We ran LDA on Nb8Re (I4/mmm, tetragonal) (at 4 GPa) and found that its density of states within about 0.2 eV of the Fermi level is 1.098 states/eV per atom.
We ran r²SCAN on Mg2Hg2SSe3 (P3m1, trigonal) (remark: without LO-TO splitting) and found that its highest zone-center phonon frequency is 351 cm⁻¹.
We ran PBEsol0 on RuAgF6 (R-3, rhombohedral) (+2.4% uniaxial strain along [0001]) and found that its calculated band gap is 3.0 eV.
We ran DD-r²SCANH on P (R-3m) (at 2 GPa) and found that its calculated band gap is 2.7 eV. As measured, P (black phosphorus (orthorhombic layered), Cmce) at ambient pressure has a band gap of 0.29 eV (2 K, photoluminescence).
We ran WC on CrVTiN3 (P3m1) (remark: not the ground state) and found that its net magnetic moment is 0.4 μB per atom.
When hafnium zirconate (HfZrO4) (Cmmm, orthorhombic) (+1.5% shear strain between [100] and [001]) is calculated with PBEsol (remark: doubtful), the mean electron effective mass is 0.83 electron masses.
When rubidium(I) oxide (Rb2O) (Pnma, orthorhombic) is calculated with r²SCAN, the elastic Debye temperature is 180.8 K.
We ran HSE06 on Cd3BeS3Se (P4/mmm, tetragonal) (remark: doubtful) and found that its calculated smallest direct gap is 1.277 eV.
We ran PBEsol on Ag2CdGeSSe3 (Amm2, orthorhombic) and found that its energy relative to the Cm order is 2.635 meV/atom.
We ran HSE06 on PdAgZnGa (F-43m, cubic) (remark: without LO-TO splitting) and found that its highest zone-center phonon frequency is 156 cm⁻¹.
When LiAgAlInS4 (I-4, tetragonal) (+1.5% shear strain between [001] and [100]) is calculated with HSE06, the calculated smallest direct gap is 3.073 eV, the energy relative to the unstrained cell is 0.456 meV/atom and the shear stress is 0.440 GPa.
We ran PBEsol on Ca3Hg2As4 (C2/m, monoclinic) and found that its density of states within about 0.2 eV of the Fermi level is 0.129 states/eV per atom, its shear modulus (Hill average) is 27.43 GPa, its Young's modulus (Hill average) is 69.67 GPa, its Poisson's ratio (Hill average) is 0.270, its longitudinal speed of sound in a polycrystal is 3.642 km/s and its transverse speed of sound in a polycrystal is 2.045 km/s.
We ran r²SCAN on hafnium(IV) silicate (HfSiO4) (Cmmm, orthorhombic) and found that its density is 7.386 g/cm³, its mean distance to the nearest neighbour is 1.844 Å, its lattice constant a is 6.325 Å, its lattice constant b is 6.517 Å, its lattice constant c is 2.951 Å and its mean distance from the Hf site to its 6 nearest neighbours is 2.058 Å. Measurements on HfSiO4 (zircon type (hafnon), I41/amd) find a density of 6.97 g/cm³ (synthetic).
When Sn3S3Se2Te (P3m1, trigonal) is calculated with rev-vdW-DF2, the volume is 25 Å³ per atom.
We ran rMS-RPBEl on SnSiAs2 (I-42d) and found that its volume is 24 Å³ per atom.
We ran MS2 on trinickel silicide (Ni3Si) (Pm-3m, cubic) (+2% biaxial strain in the (110) plane, other dimensions held) and found that its density of states within about 0.2 eV of the Fermi level is 0.584 states/eV per atom, its mean Fermi velocity is 1.628 10⁵ m/s, its energy relative to the unstrained cell is 14.62 meV/atom and its mean in-plane stress, positive in tension is 10.54 GPa.
We ran PBEsol+DMFT on NbAl6 (C2/m) and found that its calculated band gap is 0.0 eV.
When RuAl2 (I4/mmm) (-2% uniaxial strain along [110]) is calculated with r²SCAN, the reflectance at 589 nm is 43.63 %, the refractive index at 589 nm is 4.690, the extinction coefficient at 589 nm is 0.949, the refractive index at 193 nm is 2.288 and the extinction coefficient at 193 nm is 2.426.
When dibismuth triselenide (Bi2Se3) (P31c, trigonal) (-1% biaxial strain in the (10-10) plane) is calculated with r²SCAN+rVV10, the calculated smallest direct gap is 0.866 eV. In the lab, unstrained Bi2Se3 (tetradymite type, R-3m) shows a band gap of 0.28 eV.
When Rh2NiAl4 (R-3m) (-1.5% biaxial strain in the (0001) plane) is calculated with HSE06, the volume is 14 Å³ per atom.
When orthorhombic iron tetraboride (+3% biaxial strain in the (001) plane) is calculated with LDA, the density of states within about 0.2 eV of the Fermi level is 0.427 states/eV per atom.
When C14H18Au2Cl4N2 (C2/m) is calculated with HSE06+D3, the calculated smallest direct gap is 2.737 eV.
We ran PBEsol on Ti3ZrC3 (Cmcm, orthorhombic) and found that its formation energy is -0.8 eV per atom.
When ScBr2I (C2/m, monoclinic) is calculated with HSE06+D3, the lattice constant a is 6.767 Å, the lattice constant b is 12.26 Å, the lattice constant c is 6.965 Å, the density is 3.958 g/cm³, the mean distance to the nearest neighbour is 2.708 Å and the β of the conventional cell is 105.6 °.
When Ga3Al2AsNP3 (C2221, orthorhombic) is calculated with HSE06, the calculated smallest direct gap is 1.923 eV.
We ran HSE12s on Mg8Pt4Pd2LiZn (P2/m, monoclinic) and found that its calculated band gap is 0.0 eV.
When KFeO6I (P312, trigonal) (at 5 GPa) is calculated with r²SCAN, the volume is 13 Å³ per atom.
When TaNbSe (P4mm) (on the lattice of TaNbS) is calculated with vdW-DF3-opt1, the density of states within about 0.2 eV of the Fermi level is 0.494 states/eV per atom.
When Ca2HfTiO6 (I4/m) (at 1.5 GPa) is calculated with GW (G0W0@r²SCAN), the calculated band gap is 4.9 eV.
When barium fluosilicate (BaSiF6) (R-3, rhombohedral) (on the lattice of SrSiF6) is calculated with r²SCAN (remark: doubtful), the hole mass (harmonic mean over directions) is 3.197 m_e.
When K3RhO4 (I4/mmm, tetragonal) is calculated with MACE-MPA-0 (machine-learned potential) (remark: without LO-TO splitting), the highest zone-center phonon frequency is 695 cm⁻¹.
When Cd3Mg3Se2Te4 (Cm, monoclinic) is calculated with HSE06, the density is 4.636 g/cm³, the mean distance to the nearest neighbour is 2.688 Å, the lattice constant a is 16.61 Å, the lattice constant b is 4.509 Å, the lattice constant c is 10.70 Å and the β of the conventional cell is 105.5 °.